Simulation summary

With PBEsol+DMFT at 600 K with J = 0.45 eV and a fixed double counting, paramagnetic, we obtain for L21 Ru₂CrSi (j: 0.45, double counting: fixed, bands: pbesol, kelvin: 600) a paramagnet's gap by DMFT of 0.0 eV, a paramagnet's largest lasting local moment along one axis by DMFT of 1.95 μB and a largest instantaneous local moment along one axis by DMFT of 2.47 μB.
With r²SCAN, we obtain for platinum germanide (Pt₅Ge) [C2/m] a density of 18.93 g/cm³, an energy above competing phases of 16 meV/atom, a cohesive energy of 5.58 eV/atom and a states at Fermi level of 0.67 per eV per atom.
With GGA-PBEsol, we obtain for a (111) slab of iron nickel germanide (FeNi₃Ge₄) [Pm] a surface energy of 1.67 J/m2.
Calculations on SnSb2Se3S [Pnma] with r²SCAN+rVV10 yield an energy of formation of -0.34 eV/atom.
With spin-polarised G0W0 from HSE06 (with r²SCAN+U's spin-orbit coupling added), we obtain for Ag2MnCO2F6 [C2/m] (start: HSE06) a band gap by G0W0 from HSE06 with spin-orbit coupling of 4.82 eV, a splitting of the conduction edge between the spins by G0W0 from HSE06 with spin-orbit coupling of 0.55 eV and a margin from the conduction edge up to the lowest empty d level by G0W0 from HSE06 with spin-orbit coupling of 0.00 eV.
With r²SCAN, we obtain for Y₂ScFe₆Os₃B₆ [R-3m] a net moment of 0.66 μB/atom.
Calculations on Li₃In₂Se₄F [R-3m] with r²SCAN yield an energy of formation of -1.32 eV/atom.
Calculations on VMn3Pd2 [Cmmm] with r²SCAN yield a bulk modulus of 129 GPa.
Calculations on magnesium arsenide (Mg₆As) [P-3] with r²SCAN yield a net moment of 0.00 μB/atom.
With r²SCAN, we obtain for SiNI [Pca2₁] a shear modulus of 26 GPa and a Young's modulus of 64 GPa.
With r²SCAN, we obtain for intermetallic U₂Ir₃Ga [Pbcm] a largest atomic moment of 1.76 μB, a magnetisation of 0.00 T, a size of the spin polarisation at Fermi level of 0.00 % and a lead of parallel spins over the best other order of -21.5 meV per magnetic atom.
With r²SCAN, we obtain for copper mercury aluminum sulfide (CuHg₂AlS₄) [I-4] a bulk modulus of 71 GPa.
Calculations on Ti2CN [R-3m] with r²SCAN+DMFT at 600 K with a fixed double counting, paramagnetic yield a paramagnet's gap by DMFT of 0.0 eV, a mass enhancement by DMFT of 1.10, an electronic heat capacity coefficient γ by DMFT, per formula unit of 3.4 mJ/(mol K²), a largest instantaneous local moment along one axis by DMFT of 1.46 μB and a paramagnet's largest lasting local moment along one axis by DMFT of 0.10 μB.
With r²SCAN, we obtain for manganese nickel silicide (Mn₃Ni₂Si) [Fd-3m] a bulk modulus of 135 GPa.
With diffusion Monte Carlo on cohesion (with LDA's fixed nodes, against r²SCAN), we obtain for B1 strontia a correction by diffusion Monte Carlo to the cohesive energy of -0.13 eV per atom.
With HSEsol, we obtain for BaSb₂Te₄ [P2₁/c] a calculated least direct gap of 1.16 eV, a calculated band gap with spin-orbit coupling of 0.74 eV, a density of 6.08 g/cm³ and an energy above competing phases of 11 meV/atom.
Calculations on CuIn3Si2 [P-1] with r²SCAN yield an energy of formation of 0.03 eV/atom.
Calculations on ordered SrFeAs₁.₅P₀.₅ [Pm] with r²SCAN yield a calculated band gap of 0.06 eV.
Calculations on W3N5 [P4/nmm] with r²SCAN yield a net moment of 0.00 μB/atom.
With r²SCAN, we obtain for the intermetallic MnFe₃Al (011) surface [P2₁/c] a surface energy of 1.95 J/m2.
With r²SCAN, we obtain for Lu₂Ta₃ReRu₈OsSn₅ [P1] a shear modulus of 118 GPa and a Young's modulus of 299 GPa.
Calculations on chromium boride (Cr₅B₄) [Cmcm] with r²SCAN yield a largest atomic moment of 0.81 μB, a magnetisation of 0.00 T and a size of the spin polarisation at Fermi level of 0.00 %.
With r²SCAN+rVV10, we obtain for the (02-27) surface of Hg3P2I2 [R-3m] a surface energy of 0.40 J/m2.
With HSE06 with spin-orbit coupling, we obtain for tetragonal WSi2 [I4/mmm] a band gap by HSE06 with spin-orbit coupling of 0.00 eV.
Calculations on potassium aluminum antimonide (K₄Al₁₄Sb₉) [R3] with r²SCAN yield a volume of 29.0 Å³/atom.
With GGA-PBEsol, we obtain for lithium calcium nickel nitride (LiCa₄Ni₃N₄) [Pccm] a shear modulus of 51 GPa and a Young's modulus of 130 GPa.
Calculations on rhombohedral AgBiSe2 [R-3m] with AFQMC on cohesion (against r²SCAN+rVV10) yield a correction by AFQMC to the cohesive energy of -0.13 eV per atom.
Calculations on molybdenum telluride (Mo₂Te₃) [P-1] with r²SCAN+rVV10 yield a density of 7.25 g/cm³, an energy above competing phases of 35 meV/atom, a cohesive energy of 4.16 eV/atom and a states at Fermi level of 0.40 per eV per atom.
With r²SCAN+U, we obtain for RbVP₂O₇ (rubidium vanadium(III) diphosphate) [P2₁/c] a volume of 13.7 Å³/atom. In experiments on it, the volume is 13.61 Å³/atom (diffraction).
With r²SCAN+rVV10, we obtain for nickel cobalt telluride (NiCoTe₃) [C2/m] (spin-restricted) a volume of 21.9 Å³/atom.
Calculations on yttrium zinc germanide (YZn₄Ge₂) [Pnma] with r²SCAN yield a net moment of 0.00 μB/atom.
With r²SCAN, we obtain for TbInSiO₅ [P2₁2₁2₁] (remark: 4f moments left out) a net moment of 0.00 μB/atom.